Simulation summary

## La$_2$NiTiO$_6$ (#148), (11-20) surface plane, 11.1 Å film
r2SCAN results
remark: not the ground state
specific surface energy: 1.17 J m⁻²

## Cs$_2$Li$_2$SeS (#2)
WC results
remark: doubtful: it includes the strain energy of another functional's geometry
formation energy from the elements: -1.15 eV per atom

## AuSnAs, thin (11-20)-oriented layer, about 8 Å thick (on the ordered crystal's own axes), with Hg for the outermost Au
HLE17 results
workfunction: 4.89 eV

## SrMgPd4Sn2 (R-3m), (11-20) surface, 6.8 Å film
HSE06 results
remark: doubtful
density of states within about 0.2 eV of the Fermi energy: 0.336 states/eV per atom

## CoNiCu$_2$ (#156)
r2SCAN results
length of lattice vector a: 2.486 angstrom
unit-cell parameter c: 8.277 angstrom

## Si-III, (110) surface plane, 4.7 Å film, hydrogen-capped
HSE06 results
calculated energy band gap: 2.78 eV
measured: bulk Si (BC8, Ia-3): band gap = 0.03 eV (direct)

## Be$_2$Hf (#191), (11-20) surface plane, 3.8 Å film
HSE06 results
density of states within about 0.2 eV of the Fermi energy: 0.602 states/eV per atom

## Ba$_5$Ag$_2$Sn (#69), point defect Pb$_\text{Ag}$, 1 in 8
r2SCAN+SOC results
density of states within about 0.4 eV of the Fermi energy: 0.880 states/eV per atom

## BaAg$_2$GaGe (#129)
PBEsol results
calculated energy band gap: 0.00 eV

## CsH (#194), (10-10) surface plane, 7.4 Å film
r2SCAN results
remark: doubtful
calculated smallest valence-to-conduction band gap at the same k-point: 2.164 eV
measured: CsH (Fm-3m): band gap = 4.4 eV (at zero pressure)

## HgZn$_2$SeTe$_2$ (#6), point defect Cd$_\text{Zn}$ (site 4 of 4), 6.25% Cd
HSE06 results
length of lattice vector a: 7.553 angstrom
unit-cell parameter b: 4.358 angstrom
unit-cell parameter c: 10.66 angstrom
mean dopant-site bond length (CN = 4): 2.793 angstrom
volume change per atom: 0.794 %

## titanite-type CaAlSiO$_4$F
HSE06 results
volume per atom: 10.8 Å³/atom
measured: volume = 10.76 Å³/atom (diffraction)

## RbKMgH$_4$ (#107)
HSE06 results
formation energy from the elements: -0.27 eV per atom

## PbZrF$_6$ (#67), (110) surface plane, 9.3 Å film
HSE06 results
specific surface energy: 0.27 J m⁻²

## Hf$_5$Ti$_3$C$_8$ (#1)
HISS results
density of states within about 0.4 eV of the Fermi energy: 0.089 states/eV per atom

## CsPbBr3 (Cmcm)
r2SCAN results
bulk modulus K: 17 GPa
measured: CsPbBr3 (orthorhombic perovskite, Pnma): bulk modulus = 17.5 GPa (300 K, high-pressure synchrotron powder XRD)

## Pt2Cu, (001) film, about 11 Å thick, with Al for the outermost Pt
LDA results
density of states within about 0.2 eV of the Fermi energy: 0.589 states/eV per atom

## ScCuOS (#129), (101) surface plane, 16.5 Å film
HSE06 results
ionisation energy: 5.04 eV

## Ta$_2$Mo$_2$S$_7$Te (#156), point defect v$_\text{Mo}^{×}$ (site 1 of 2), 36-atom cell
vdW-DF2 results
density of states within about 0.4 eV of the Fermi energy: 0.481 states/eV per atom

## LaRuIn (#157), point defect La$_\text{Ru}^{×}$ (next to 3 In and 6 La), 27-atom cell
r2SCAN results
density of states within about 0.4 eV of the Fermi energy: 0.687 states/eV per atom

## ZrNiB$_4$ (#65), (110) surface plane, 11.2 Å film
TASK results
workfunction: 5.02 eV

## ThBrCl (P21/m), sheet, 2 layers
TASK results
workfunction: 4.58 eV

## Fe6GaGe (P-6m2), neutral N interstitial, 24-atom cell
r2SCAN results
maximum change in position of a host atom: 0.137 angstrom

## In$_3$Al$_2$P$_3$As$_2$ (#44), (100) surface plane, 8.2 Å film
SCAN+rVV10 results
E$_{vac}$ − E$_{CBM}$: 4.01 eV